At the r²SCAN+U level, CrMnRbF6 [P312] shows a manganese site moment of 4.28 μB, a chromium site moment of 2.43 μB and a fluorine site moment of 0.04 μB.
According to DFT (r2SCAN), RuNi2Ta [I4/mmm] has a tantalum site moment of -0.10 μB, a nickel site moment of 0.49 μB and a ruthenium site moment of 0.43 μB.
According to DFT (r2SCAN), CoRuRh2 [P4/mmm] has a cobalt site moment of 2.20 μB, a ruthenium site moment of -0.19 μB and a rhodium site moment of 0.35 μB.
According to r²SCAN+rVV10, KGdNb6Cl18 [R3] has a gadolinium site moment of 6.94 μB.
According to DFT (r2SCAN), CeAm5N6 [C2/m] has a cerium site moment of 0.43 μB.
At the DFT (r2SCAN) level, Ni2Rh4Pt3 [C2/m] shows a nickel site moment of 1.07 μB.
According to DFT (r2SCAN), Ba4GeP [I41/amd] has a barium site moment of 0.05 μB and a germanium site moment of -0.05 μB.
According to DFT (r2SCAN), PuPb2SrO6 [C2/m] has a plutonium site moment of 1.84 μB.
At the DFT (r2SCAN) level, dipotassium barium hexanitrocuprate(II) [Fmmm] shows a copper site moment of 0.56 μB.
According to r²SCAN+U, PuIn2CsI6 [P1] has a plutonium site moment of 4.94 μB.
At the DFT (r2SCAN) level, CoMnSi [P-62m] shows a manganese site moment of 3.32 μB and a cobalt site moment of 1.15 μB. When CoMnSi (Pnma) is measured, the ordered moment is 2.6 μB (for Mn, 4.2 K, neutron diffraction) and the ordered moment is 0.4 μB (for Co, 4.2 K, neutron diffraction).
At the r²SCAN+U level, PuAgKCl6 [P-31c] shows a plutonium site moment of 3.89 μB.
According to r²SCAN+rVV10, Rb4Y3USe8 [R-3m] has a uranium site moment of 2.63 μB.
At the DFT (r2SCAN) level, CoFe3Y2Si4 [P-4m2] shows a cobalt site moment of 0.44 μB.
According to r²SCAN+U, Fe7CoSr7BaO24 [R3m] has a cobalt site moment of 2.70 μB.
According to DFT (r2SCAN), NiRu2Ir2 [C2/c] has a nickel site moment of 0.44 μB, a ruthenium site moment of 0.09 μB and an iridium site moment of 0.10 μB.